{"formula": "potassium metagallate", "sg": "I-42d, No. 122", "xc": "DFT-r2SCAN", "V/N [Å3/atom]": 15.1, "expt.": "KGaO2 (Pbca): volume 15.07 Å³/atom (diffraction)"}